Simulation summary

- RbGeVCl6 in P312: DFT (r2SCAN) volume 29.9 Å³ per atom
- trigonal Al<sub>2</sub>Ge<sub>2</sub>La in #164: DFT (LDA) volume 21.5 Å³ per atom [lab value: volume 22.43 Å³/atom (diffraction)]
- Nb4CrN5 in I4/m: DFT (PBEsol) volume 10.2 Å³ per atom
- Ga4AlN3P2 in C2: DFT (PBEsol) volume 14.3 Å³ per atom
- rhombohedral Al<sub>5</sub>CuNi<sub>2</sub> in #160: MACE-MPA-0 (machine-learned potential) volume 14.0 Å³ per atom
- Rb2KRhCl6 in P-3m1, trigonal: DFT (PBEsol) volume 32.0 Å³ per atom
- Zr6Co6Li2Ni in Immm: PET-OMat-S (machine-learned potential) volume 15.5 Å³ per atom
- W6PtAl in Pm-3: DFT (PBEsol) volume 15.4 Å³ per atom
- monoclinic Al<sub>6</sub>CoPt in #8: PET-OMat-S (machine-learned potential) volume 15.3 Å³ per atom
- rhombohedral AuBa<sub>8</sub>Cu<sub>3</sub>Ir<sub>4</sub> in #160: DFT (r2SCAN) volume 36.3 Å³ per atom
- triclinic Ag<sub>3</sub>Hg<sub>2</sub>In<sub>3</sub>Se<sub>6</sub>Te<sub>2</sub> in #1: hybrid DFT (HSE06) volume 30.0 Å³ per atom
- tetragonal As<sub>2</sub>PdY in #129: DFT (PBEsol) volume 18.9 Å³ per atom
- hexagonal Ag<sub>2</sub>BaGa<sub>3</sub> in #191: hybrid DFT (HSE06) volume 21.8 Å³ per atom
- BePbSb2 in I-42d: DFT (r2SCAN) volume 29.4 Å³ per atom
- La2Si2O7 in C2/m: r²SCAN+D4 volume 14.6 Å³ per atom [lab value: La2Si2O7 (P-1): volume 13.17 Å³/atom (diffraction)]
- orthorhombic Al<sub>3</sub>Ca<sub>2</sub>Ge<sub>2</sub>PdSr in #38: hybrid DFT (HSE06) volume 21.3 Å³ per atom